formula; symmetry; system; functional; remark; result; experiment
δ-NbNi3; -; -2% biaxial strain in the (001) plane; PBE; -; "lattice constant a 4.168 angstrom; b-axis length 5.010 angstrom; lattice constant c 4.637 angstrom; density 9.226 g/cc; mean nearest-neighbour (NN) spacing 2.500 angstrom; shortest Nb nearest-neighbour distance 2.510 angstrom"; NbNi3 (Pmmn): a = 4.25, b = 5.11, c = 4.54 Å (diffraction, on the paper's own axes)
CdGeSb2Se5; P3m1; +0.5% biaxial strain in the (0001) plane; HSE06@PBE; doubtful: the step to a band edge, which was taken from another method's bands, may not hold here; calculated E_gap 0.5 eV; -